{"formula": "copper zinc silicon sulfide", "sg": "No. 7", "case": "ε_[100] = +2%, uniaxial", "xc": "r2SCAN meta-GGA", "volume [Å³/atom]": 18, "experiment": "unstrained Cu2ZnSiS4 (Pmn21): volume 18.26 Å³/atom (296 K, diffraction)"}
{"formula": "YAgOSe", "sg": "R-3m", "xc": "AM05", "volume [Å³/atom]": 18}
{"formula": "chalcopyrite magnesium germanium arsenide", "case": "P = 3 GPa", "xc": "DFT-LDA", "volume [Å³/atom]": 23}
{"formula": "SrPdF6", "sg": "Fm-3m", "case": "+2% biaxial strain in the (001) plane", "xc": "r2SCAN meta-GGA", "volume [Å³/atom]": 21}
{"formula": "thallium cadmium rhodium bromide (TlCdRhBr6)", "sg": "No. 149", "xc": "r2SCAN meta-GGA", "volume [Å³/atom]": 33}
{"formula": "barium zinc silicide (BaZn4Si3)", "sg": "No. 123", "xc": "r2SCAN meta-GGA", "volume [Å³/atom]": 19}
{"formula": "Sr2CuZn", "sg": "R3m", "xc": "HISS", "volume [Å³/atom]": 34}
{"formula": "Mg5Se2Te3", "sg": "No. 119", "case": "ε_[001] = -1.6%, uniaxial", "xc": "DFT (PBEsol)", "volume [Å³/atom]": 30}
{"formula": "RuRh2Ga3 intermetallic", "sg": "No. 123", "xc": "PET-OMat-S (machine-learned potential)", "volume [Å³/atom]": 14}
{"formula": "bismuth dioxide", "sg": "No. 15", "case": "ε_[001] = +2%, uniaxial", "xc": "DFT-LDA", "volume [Å³/atom]": 14, "experiment": "unstrained BiO2 (C2/c): volume 13.98 Å³/atom (diffraction)"}
{"formula": "bismuth aluminum oxide (BiAlO3)", "sg": "No. 99", "case": "P = 10 GPa", "xc": "mBEEF", "volume [Å³/atom]": 10}
{"formula": "Cs4Au2PBi", "sg": "No. 38", "xc": "r2SCAN meta-GGA", "volume [Å³/atom]": 40}